DFT results

With r²SCAN, we obtain for S8Ti3Zr in #21 (-1.5% biaxial strain in the (001) plane) a calculated VBM–CBM gap of 0.00 eV.
Calculations on GePt4Si3 in #6 with DFT-LDA yield a DOS within ~0.2 eV of E_F of 0.254 states/eV per atom.
Calculations on protactinium nitride in #194 with r²SCAN yield a D_calc of 13.27 g/cm³, an average nearest-neighbor distance of 2.488 Å, a lattice constant a of 3.423 Å, a cell parameter along the c axis of 6.043 Å and a shortest Pa nearest-neighbor distance of 2.488 Å.
With vdW-DF-cx, we obtain for S3Se3Sn2V in #156 a DOS within ~0.2 eV of E_F of 0.262 states/eV per atom, a spin polarisation near the Fermi level of 76.03 % and a maximum local spin moment of 1.358 Bohr magnetons.
Calculations on AgSScTe in #25 with HSE yield a calculated VBM–CBM gap of 0.60 eV.
With HSE03, we obtain for LaYSc2O6 in P4/mmm a calculated smallest direct gap of 3.773 eV.
Calculations on Ba2O6PbTi in #123 (at 4 GPa) with GGA-PBEsol yield a lattice constant a of 4.113 Å, a cell parameter along the c axis of 8.175 Å, a D_calc of 7.514 g/cm³, an average nearest-neighbor distance of 2.164 Å, a shortest Pb–neighbor distance in the first coordination shell of 2.056 Å and a first-shell Pb bond distance (max.) of 2.186 Å.
With GGA-PBE, we obtain for MgSrTe4 in #14 a mean bond length between the Sr site and its 6 nearest neighbours of 3.352 Å.
Calculations on As2BaHgSr in #156 with GGA-PBEsol yield an incompressibility of 42 GPa.
With Tersoff (force field), we obtain for hexagonal-diamond germanium in #194 (-2.25% uniaxial strain along [11-20], other dimensions held) (remark: without LO-TO splitting) a highest Γ-point phonon frequency of 346 cm^-1. As measured, unstrained Ge (4-layer polytype, P63/mmc) has a highest zone-centre phonon of 299 cm⁻¹ (powder, Raman).
Calculations on AsBeNa in #194 with SevenNet-l3i5 (machine-learned potential) yield an average volume per atom of 19.1 Å3/atom. Experimentally, it has a volume of 18.85 Å³/atom (diffraction).
With HSE, we obtain for In4SSeTe2 in #156 (+1% uniaxial strain along [11-20], other dimensions held) (remark: doubtful: the step to a band edge, which was taken from another method's bands, may not hold here) a calculated smallest direct gap of 0.493 eV.
With GGA-PBE, we obtain for O2SnZn in #6 a m_e* of 0.41 m_0.
With GGA-PBE, we obtain for EuTe in Fm-3m (-1% uniaxial strain along [111]) a magnetic moment per atom of 3.49 μB/atom.
With r²SCAN, we obtain for C3GePb4 in #115 (+3% biaxial strain in the (001) plane, other dimensions held) (remark: doubtful) a DOS within ~0.2 eV of E_F of 0.176 states/eV per atom.
With GGA-PBEsol, we obtain for silver chromium disulfide in #160 (+2% uniaxial strain along [0001]) a magnetic moment per atom of 0.75 μB/atom.